Calculated properties

Calculations on TlNbO3 in R3m with r2SCAN+rVV10 yield a volume of 13.6 Å³/atom.

With r2SCAN+rVV10, we obtain for KInTe2 in I4/mcm a volume of 33.9 Å³/atom. In the lab, it shows a volume of 33.53 Å³/atom (diffraction).

Calculations on SrSbBr2F5 in P-1 with r2SCAN+rVV10 yield a volume of 20.4 Å³/atom.

Calculations on La2CuZn in Fm-3m with PBEsol yield a volume of 24.2 Å³/atom.

Calculations on orthorhombic As2O5 with r2SCAN+rVV10 yield a volume of 12.1 Å³/atom. As measured, As2O5 (P212121) has a volume of 12.07 Å³/atom (diffraction).

Calculations on AlGe4Si5 in I-4 (no spin) with r²SCAN yield a volume of 21.7 Å³/atom.

Calculations on ScPS4 in P-1 with r2SCAN+D4 yield a volume of 22.1 Å³/atom.

Calculations on RbNaBaH4 in I4mm with r²SCAN yield a volume of 18.9 Å³/atom.

Calculations on KZn2Sb2 in I4/mmm with r2SCAN+rVV10 yield a volume of 27.0 Å³/atom.

Calculations on NaIn2GaF6 in Fm-3m with r2SCAN+rVV10 yield a volume of 14.5 Å³/atom.

With r2SCAN+rVV10, we obtain for Hf4CN2S2 in P-3m1 a volume of 14.7 Å³/atom.

Calculations on YCBr in C2/m with r2SCAN+rVV10 yield a volume of 21.5 Å³/atom.